| Formula | Symmetry | Functional | Calculated band gap [eV] | measured |
|---|---|---|---|---|
| Sr2PtO4 | Cmmm | HSE | 2.6 | - |
| rhombohedral Mg<sub>3</sub>N<sub>2</sub> | R-3c, rhombohedral | HSE | 2.3 | Mg3N2 (Ia-3): band gap = 2.8 eV |